Computed values

With a learned potential, on a structure that the potential relaxed and DFT didn't, we obtain for Be4Ir3Os2Pt [P4mm] a volume after relaxation with a machine-learning interatomic potential instead of DFT of 11.41 A^3/atom, an energy of formation ΔE_f from a machine-learned interatomic potential at the geometry optimized with that potential rather than DFT of -0.377 eV per atom and a ΔE_MLIP vs. competing phases (MLIP-relaxed, not DFT-relaxed) of 135 meV atom⁻¹.
Calculations on Ge10I2Pb2Te11 [Cm] with a learned potential, on a structure that the potential relaxed and DFT didn't yield a volume after relaxation with a machine-learning interatomic potential instead of DFT of 28.55 A^3/atom, an energy of formation ΔE_f from a machine-learned interatomic potential at the geometry optimized with that potential rather than DFT of -0.143 eV per atom and a ΔE_MLIP vs. competing phases (MLIP-relaxed, not DFT-relaxed) of 21 meV atom⁻¹.
Calculations on Li5CuSi2 [P-4m2] with a learned potential, on a structure that the potential relaxed and DFT didn't yield a volume after relaxation with a machine-learning interatomic potential instead of DFT of 13.27 A^3/atom, an energy of formation ΔE_f from a machine-learned interatomic potential at the geometry optimized with that potential rather than DFT of -0.225 eV per atom and a ΔE_MLIP vs. competing phases (MLIP-relaxed, not DFT-relaxed) of 37 meV atom⁻¹.
Calculations on B2NiTa [Pnma] with a learned potential, on a structure that the potential relaxed and DFT didn't yield a volume after relaxation with a machine-learning interatomic potential instead of DFT of 9.46 A^3/atom, an energy of formation ΔE_f from a machine-learned interatomic potential at the geometry optimized with that potential rather than DFT of -0.646 eV per atom and a ΔE_MLIP vs. competing phases (MLIP-relaxed, not DFT-relaxed) of -45 meV atom⁻¹. Experimentally, B2NiTa (Pnma) has a volume of 9.58 Å³/atom (diffraction).
With a learned potential, on a structure that the potential relaxed and DFT didn't, we obtain for MgNa2P [P4/nmm] a volume after relaxation with a machine-learning interatomic potential instead of DFT of 24.97 A^3/atom, an energy of formation ΔE_f from a machine-learned interatomic potential at the geometry optimized with that potential rather than DFT of -0.510 eV per atom and a ΔE_MLIP vs. competing phases (MLIP-relaxed, not DFT-relaxed) of 51 meV atom⁻¹.
With a learned potential, on a structure that the potential relaxed and DFT didn't, we obtain for CaRu2Al2B [P4/mmm] a volume after relaxation with a machine-learning interatomic potential instead of DFT of 16.00 A^3/atom, an energy of formation ΔE_f from a machine-learned interatomic potential at the geometry optimized with that potential rather than DFT of -0.481 eV per atom and a ΔE_MLIP vs. competing phases (MLIP-relaxed, not DFT-relaxed) of 46 meV atom⁻¹.
Calculations on SnZr [Fm-3m] with a learned potential, on a structure that the potential relaxed and DFT didn't yield a volume after relaxation with a machine-learning interatomic potential instead of DFT of 24.14 A^3/atom, an energy of formation ΔE_f from a machine-learned interatomic potential at the geometry optimized with that potential rather than DFT of -0.426 eV per atom and a ΔE_MLIP vs. competing phases (MLIP-relaxed, not DFT-relaxed) of 230 meV atom⁻¹.
With a learned potential, on a structure that the potential relaxed and DFT didn't, we obtain for Li2Pd7Ge3 [Pbam] a volume after relaxation with a machine-learning interatomic potential instead of DFT of 14.97 A^3/atom, an energy of formation ΔE_f from a machine-learned interatomic potential at the geometry optimized with that potential rather than DFT of -0.380 eV per atom and a ΔE_MLIP vs. competing phases (MLIP-relaxed, not DFT-relaxed) of 234 meV atom⁻¹.